First-principles data

- NbScO4 in C2/m, no. 12: hybrid DFT (HSE06) calculated band gap 4.90 eV; vs observed: NbScO4 (monoclinic wolframite-type, P2/c): band gap = 4.8 eV (powder, UV-vis diffuse reflectance)